Computed values

formula	symmetry	functional	remark	result	experiment
Be1 Na2 S4 Sn1	I-42m	DFT-r2SCAN	-	theoretical Eg^dir 2.88 eV	-
F8 Th1 Zr1	P-4	DFT-HSE06	-	theoretical Eg^dir 8.03 eV	-
chalcopyrite AgAlS₂	-	DFT-HSE06	-	theoretical Eg^dir 3.15 eV; calculated density 3.86 g/cc; energy relative to competing phases -93 meV per atom	band gap = 3.19 eV (single crystal, 300 K, thermoreflectance), density = 3.94 g/cm³ (chalcopyrite)
Cl3 Cs1	R-3m	r2SCAN+rVV10	-	theoretical Eg^dir 2.92 eV	-
F6 Rb3 Tb1	R3	DFT-HSE06	4f levels left out	theoretical Eg^dir 8.27 eV	-
Sr(HF)2(HF2)F	Cmce	DFT-HSE06	-	theoretical Eg^dir 9.60 eV	-
H6 Na1 Os1 Y1	F-43m	DFT-HSE06	-	theoretical Eg^dir 4.15 eV	-
Al1 Au1 Ge1 Se4	C2	DFT-HSE06	-	theoretical Eg^dir 2.09 eV; theoretical band gap with SOC 2.05 eV	-
F2 Mo1 O4 Zn2	C2	DFT-HSE06	-	theoretical Eg^dir 4.28 eV	-
Cl1 In1 O1	Pmmn	DFT-HSE06	-	theoretical Eg^dir 4.11 eV	-
BeSn(PO4)2	P-4	DFT-HSE06	-	theoretical Eg^dir 5.01 eV	-
Ca3 O1 Sn1	P6₃/mmc	DFT-HSE06	-	theoretical Eg^dir 0.88 eV; calculated density 3.63 g/cc; energy relative to competing phases 29 meV per atom	-
KAuF6	R-3	DFT-HSE06	-	theoretical Eg^dir 4.46 eV	-
HfZrSeS5	Pm	DFT-HSE06	-	theoretical Eg^dir 1.37 eV	-
F8 Pb1 Pt1	C2	DFT-HSE06	-	theoretical Eg^dir 3.05 eV	-
TlNi2S3	P-3m1	DFT-HSE06	-	theoretical Eg^dir 0.83 eV	-
In2 O7 Si2	C2/m	DFT-HSE06	-	theoretical Eg^dir 4.85 eV	-
As1 K1 Sn1	P6₃mc	DFT-HSE06	-	theoretical Eg^dir 0.99 eV	-
Cr1 S1	P4₂/mmc	DFT-HSE06	-	theoretical Eg^dir 2.85 eV	-
MgAl2Te4	R-3m	r2SCAN+rVV10	-	theoretical Eg^dir 1.21 eV	-
As1 Ca3 Cl3	Pm-3m	DFT-HSE06	-	theoretical Eg^dir 2.76 eV	-
B2 RbH	-	DFT-HSE06	-	theoretical Eg^dir 4.30 eV	RbH (Fm-3m): band gap = 4.91 eV (powder, optical transmission)
WO2I2	C2/c	DFT-HSE06	-	theoretical Eg^dir 0.39 eV	-
monoclinic Cu₂SiS₃	-	DFT-HSE06	-	theoretical Eg^dir 2.52 eV; calculated density 3.90 g/cc; energy relative to competing phases -32 meV per atom	band gap = 2.56 eV (powder), density = 3.63 g/cm³ (low-temperature)
Bi2 Cs2 Pd1	Cmcm	DFT-HSE06	-	theoretical Eg^dir 1.30 eV	-
LiBeN	P21/c	DFT-HSE06	-	theoretical Eg^dir 3.22 eV	-
Pb1 S2 Sr1	I4₁/amd	DFT-HSE06	-	theoretical Eg^dir 2.26 eV; theoretical band gap with SOC 1.57 eV	-
C₂HN₃	Cc	DFT-HSE06	-	theoretical Eg^dir 5.38 eV	-
(AsI3)(PI3)	P3	DFT-HSE06	-	theoretical Eg^dir 2.70 eV	-
Cl6 Cs2 Li1 Sc1	Fm-3m	DFT-HSE06	-	theoretical Eg^dir 5.38 eV	-
Ba2 O5 Sc2	Pbam	DFT-HSE06	-	theoretical Eg^dir 4.32 eV	-
Cr1 I1 Se1	Pmmn	DFT-HSE06	-	theoretical Eg^dir 1.06 eV	-